MnFeGe₄, slab cut parallel to the (100) plane, thickness ≈ 9 Å by DFT-PBE -> electron work function 4.50 eV
Zr₂S₂SeTe, neutral antisite Te on the Se sublattice in a sheet, 36-site supercell by DFT-PBE (remark: doubtful) -> electron work function 4.93 eV
hexagonal WSiC₂(11-20) surface (space group P6₃mc), 4.6-Å-thick slab by DFT-PBE -> electron work function 4.72 eV
tetragonal In(001) surface (space group I4/mmm), 6.5-Å-thick slab by PBE+D3(BJ) -> electron work function 4.08 eV [experiment: In (I4/mmm): work function 4.12 eV]
hexagonal Fe₂SeTe(11-20) surface (space group P-6m2), 7.8-Å-thick slab by PW91 (remark: doubtful) -> electron work function 4.47 eV
ZrVS4, sheet by PW91 -> electron work function 6.02 eV
orthorhombic WMoTe₄ (space group Pmn2₁), nanosheet, thickness 1 layer by DFT (LDA) -> electron work function 4.67 eV
Co2PtAl (space group Pmmm), (110) surface, 8.5 Å film by DFT-PBEsol -> electron work function 4.97 eV
WSi₂, slab cut parallel to the (001) plane, about 8 Å thick, with arsenic in place of the outermost silicon by DFT-PBEsol -> electron work function 4.89 eV
rhombohedral B₂NP(11-20) surface (space group R3m), 10.1-Å-thick slab by PW91 -> electron work function 4.64 eV
trigonal HfTa₂C₃(10-10) surface (space group P-3m1), 5.5-Å-thick slab by DFT-PBEsol -> electron work function 4.61 eV
AlGaP2 (space group Pmmn), (001) surface, 14.4 Å film by DFT (LDA) -> electron work function 5.10 eV
tetragonal Zr₂N(100) surface (space group P4₂/mnm), 5.4-Å-thick slab by DFT-PBEsol -> electron work function 3.46 eV
CuScAsCl (space group R3m), sheet, 1 layer by optB88-vdW (remark: doubtful) -> electron work function 3.93 eV
SrSi2 (space group P4132), (001) surface, 9.8 Å film by r2SCAN+D3(BJ) -> electron work function 3.59 eV
MgAg₃, slab cut parallel to the (111) plane, about 7 Å thick, with lead in place of the outermost magnesium by DFT (LDA) (remark: doubtful) -> electron work function 4.44 eV